Within PBEsol+D3(BJ), Cd7S4Se3 [R3m] is found to have a volume of 25.1 Å³/atom.

Within DFT (PBEsol), VCoSi [F-43m] (-2% biaxial strain in the (001) plane) (remark: doubtful) is found to have a static dielectric constant of 41.8.

ordered Ta0.5Nb0.5N [P-6m2] was studied in r2SCAN meta-GGA, where its density of states within about 0.2 eV of the Fermi level equals 0.167 states/eV per atom and its mean Fermi velocity equals 4.627 10⁵ m/s.

Within PET-OMat-S (machine-learned potential), Pt3NiSi4 [Pm] is found to have a bulk modulus of 170 GPa.

ZrPdSi2 [Pmn21] (+2% uniaxial strain along [001]) was studied in DFT (PBEsol), where its volume equals 15.5 Å³/atom.

ordered Mg0.5Zn0.5O [R-3m] was studied in GW (G₀W₀@PBE), where its computed smallest direct gap equals 5.292 eV. Measurements on Mg0.5Zn0.5O (alloy, P63mc) find a band gap of 4.5 eV (film).

Within DFT (PBE), Ge2Si [Imm2] is found to have a volume of 22.7 Å³/atom.

NiPS3 [C2/m] was studied in rev-vdW-DF2, where its lattice constant a equals 5.784 Å, its lattice constant b equals 10.02 Å, its lattice constant c equals 6.528 Å, its density equals 3.410 g/cm³, its mean distance to the nearest neighbour equals 2.124 Å and its β of the conventional cell equals 107.0 °. Experimentally, it has a = 5.811, b = 10.089, c = 6.628 Å (monoclinic layered, on the paper's own axes).

Within DFT (PBEsol), thortveitite-type Mg2As2O7 [C2/m] (+0.8% uniaxial strain along [100]) is found to have a volume of 11.9 Å³/atom. Measurements on unstrained Mg2As2O7 (C2/m) find a volume of 11.77 Å³/atom (diffraction).

Within r2SCAN meta-GGA, Sr2NiTeO6 [P4/mbm] (remark: doubtful: it includes the strain energy of another functional's geometry) is found to have an energy relative to the I4/m order of 144.1 meV/atom.

MgTe3 [P-421m] (-1% biaxial strain in the (001) plane) was studied in DFT (PBEsol), where its strain normal to the (001) plane equals 0.955 %.

ordered Hf0.5Ti0.5B [P21/m] (+1% biaxial strain in the (001) plane, other dimensions held) was studied in PET-OMat-S (machine-learned potential), where its energy relative to the unstrained cell equals 3.397 meV/atom and its mean in-plane stress, positive in tension equals 4.474 GPa.

Within RPBE, CsCl-type RhMg is found to have a density of states within about 0.2 eV of the Fermi level of 0.643 states/eV per atom and a mean Fermi velocity of 5.848 10⁵ m/s.

Within MACE-MPA-0 (machine-learned potential), ordered CdS0.25Se0.5Te0.25 [P3m1] is found to have a formation energy of -0.58 eV/atom.

Within DFT (PBE), Sc2InN3 [Immm] is found to have a lowest optical phonon at the zone centre (negative if imaginary) of 129.3 cm⁻¹ and a mean electronic relative permittivity of 9.550.

monoclinic InGaO3 [C2/m] was studied in HSE06@PBE, where its computed band gap equals 3.36 eV. Experiment gives it a band gap of 3.3 eV (β-Ga2O3 type, approximate).